First-principles data

Within r2SCAN, a (11-20) slab of rhombohedral yttrium orthoaluminate (space group R-3c) (t_film = 5.3 Å) is found to have a computed smallest valence-to-conduction band gap at the same k-point of 4.652 eV.
Within r2SCAN, the (110) surface of Ba2YTaO6 (space group Fm-3m) (8.9 Å film) is found to have a computed smallest valence-to-conduction band gap at the same k-point of 2.672 eV. In the lab, bulk Ba2YTaO6 (Fm-3m) shows a band gap of 4.6 eV (powder, diffuse reflectance).
Within PBEsol, the (110) surface of chalcopyrite AgGaSe2 (space group I-42d) (4.2 Å film) is found to have a computed smallest valence-to-conduction band gap at the same k-point of 2.341 eV. Experiment gives bulk AgGaSe2 (I-42d) a band gap of 1.7 eV (optical absorption edge).
trigonal lanthanum yttrium oxide (space group P-3m1) was studied in LAK, where its computed smallest valence-to-conduction band gap at the same k-point equals 4.289 eV.
Within HSEsol, a (11-20) slab of rhombohedral Ba2OS (space group R-3m) (t_film = 6.2 Å) is found to have a computed smallest valence-to-conduction band gap at the same k-point of 2.596 eV.
A sheet of Bi2Te3 (space group R-3m) (1 layer) was studied in HSE06+D3(BJ), where its computed smallest valence-to-conduction band gap at the same k-point equals 1.803 eV. In the lab, bulk Bi2Te3 (R-3m) shows a smallest direct gap of 0.18 eV.
A (11-20) slab of rhombohedral ordered Sn0.25Si0.25Ge0.5 (space group R3m) (film thickness: 8.2 Å, termination: H) was studied in PBE, where its computed smallest valence-to-conduction band gap at the same k-point equals 1.284 eV.
Within HSE06@PBE, a (1 1 0) slab of gallium phosphide (t_film = 11.5 Å) is found to have a computed smallest valence-to-conduction band gap at the same k-point of 2.444 eV. Experiment gives bulk GaP (F-43m) a smallest direct gap of 2.77 eV (298 K, spectroscopic ellipsometry).